DFT results

Crystal  Symmetry  System  Method  Result  measured
Mo2SBr2  Cmcm, orthorhombic  neutral native molybdenum interstitial, 30 atoms/cell  optB88-vdW  theoretical widest gap in the density of states around EF 0.467 eV; theoretical E_gap (HOMO-LUMO) 0.467 eV  undoped Mo2SBr2 (Cmcm): band gap 1.64 eV (292 K, scanning tunnelling spectroscopy)
Ta2O5  Cmmm  N substituting for O (site 1 of 3), 5% N  WC  total spin moment per cell 1 μ_B; largest atomic spin magnetic moment 0.562 μ_B  -
CrI3  P3112, trigonal  2D form, number of layers: 1  MACE-MPA-0+D3(BJ) (machine-learned potential)  cleavage energy Ecl 0.27 J m-2  -
C16 Zr2Fe(101) surface  -  4.2-Å-thick slab  LDA  density of states within about 0.2 eV of the Fermi energy 1.248 states/eV per atom  -
Mg2H4MoWO10  P1  -  PET-OMAD-S (machine-learned potential)  polycrystalline transverse sound velocity 2.748 km/s; Debye temperature ΘD from the average sound velocity 400.0 K  -
MgTiAgTl  F-43m, cubic  -  PET-OMat-S (machine-learned potential)  V/N 19.7 Å³ per atom  -
Ga3AsSb2  P3m1  -  PBEsol  length of lattice vector a 4.223 Å; unit-cell parameter c 10.33 Å  -
Ca2ZnSn(010) surface  Amm2, orthorhombic  4.4-Å-thick slab  PBE  E_vac − EF 2.35 eV  -
AgGa4  Ccce, orthorhombic  -  PBEsol  V/N 18.3 Å³ per atom  -
ZrSnTe4  P-3m1, trigonal  -  PBE+D3(BJ)  density of states within about 0.4 eV of the Fermi energy 0.424 states/eV per atom  -
Mg4Sn2SiGeN8  P1  -  PBEsol  polycrystalline longitudinal sound velocity 7.298 km/s; polycrystalline transverse sound velocity 4.023 km/s; Debye temperature ΘD from the average sound velocity 574.6 K  -
Co2FeAl  P4/mmm  (110) surface, 6.1 Å film  PBEsol  net magnetic moment μ 1.28 μB/atom  -
In4GaPAs4(100) surface  I-4m2, tetragonal  6.3-Å-thick slab  PBEsol  mean nearest-neighbor separation 2.557 Å; distance between the top and bottom atomic planes of the slab 4.825 Å; shortest interatomic contact 2.457 Å  -
Ge2STe  P21/m, monoclinic  -  rVV10  Γ-point frequency of the computational cell's topmost phonon branch 264.4 1/cm  -
PdNi4  R-3m, rhombohedral  -  PBE  density of states within about 0.2 eV of the Fermi energy 1.666 states/eV per atom; spin polarization ratio near the Fermi energy -77.35 %; largest atomic spin magnetic moment 0.759 μ_B  -
Li2AgSn  Fm-3m, cubic  -  LDA  length of lattice vector a 6.312 Å  a = 6.565 Å (diffraction)